Computed values

| crystal | space group | case | theory | remark | result | measured |
|---|---|---|---|---|---|---|
| AlBN2 | Amm2 | - | PBE+D3(BJ) | - | calculated minimum direct energy gap 2.697 eV | - |
| ZnCd₂Se₃ | #119 | - | GGA-PBE | - | calculated bandgap energy 0.60 eV | ZnCd2Se3 (alloy, P63mc): band gap 1.99 eV (295 K, photoluminescence) |
| VNbC | #156 | +4.5% biaxial strain in the (11-20) plane | GGA-PBEsol | - | lattice strain Δd/d0 of the (112̄0) planes -2.303 % | - |
| nickel monoaluminide | #166 | +4.5% biaxial strain in the (0001) plane | r²SCAN | - | density of states within about 0.2 eV of the Fermi energy 0.363 states/eV per atom; ⟨vF⟩ 7.063 10⁵ m/s | - |
| SnC₃O₈ | #156 | - | GGA-PBE | - | atomic volume 17.9 Å^3/atom | - |
| AlGaNAs | #25 | - | revPBE | - | density of states within about 0.2 eV of the Fermi energy 0.153 states/eV per atom; ⟨vF⟩ 4.570 10⁵ m/s | - |
| orthorhombic ZnSb | Pbca | - | r²SCAN | - | a-axis length 6.216 Å; b lattice parameter 7.737 Å; c-axis lattice parameter 8.135 Å; D_calc 6.355 g/cc; mean NN distance 2.660 Å; shortest bond length from Zn to its first coordination sphere 2.658 Å | a = 6.205, b = 7.746, c = 8.103 Å (orthorhombic ZnSb, 300 K, powder XRD, on the paper's own axes), density 6.383 g/cm³ |
| Li₅PS₄Cl₂ | #38 | +1.5% uniaxial strain along [010] | r²SCAN | - | me* 1.19 m_0 | - |
| hafnium dioxide | #61 | +0.8% biaxial strain in the (001) plane | GGA-PBE | doubtful | E_strained − E_unstrained 1.851 meV atom⁻¹ | - |
| GaInLu₃N₅ | #160 | on the lattice of Sc3InGaN5 | HSE03 | - | calculated minimum direct energy gap 2.158 eV | - |
| MgPbSSe | #6 | - | rev-vdW-DF2 | doubtful | distance from magnesium to the furthest atom in its first coordination sphere 3.068 Å | - |
| CdMgV4O8 | F-43m | - | SevenNet-l3i5 (machine-learned potential) | - | atomic volume 11.8 Å^3/atom | - |
| SnMg₃ | #221 | - | PET-MAD-S 1.6 (machine-learned potential) | - | polycrystalline longitudinal elastic wave velocity vl 4.810 km/s; transverse acoustic velocity vT in polycrystalline form 2.821 km/s; Debye temperature (elastic) 331.8 K | - |
| ordered Si₀.₂₅Ge₀.₇₅ | #115 | - | PET-OMAD-S (machine-learned potential) | - | formation energy from the elements 0.01 eV/atom | - |
| RbMnTe2 | I-4m2 | +3% biaxial strain in the (001) plane | LDA | - | atomic volume 31.3 Å^3/atom | - |
| TiZrHfO₆ | #156 | - | GGA-PBEsol | - | me* 1.70 m_0 | - |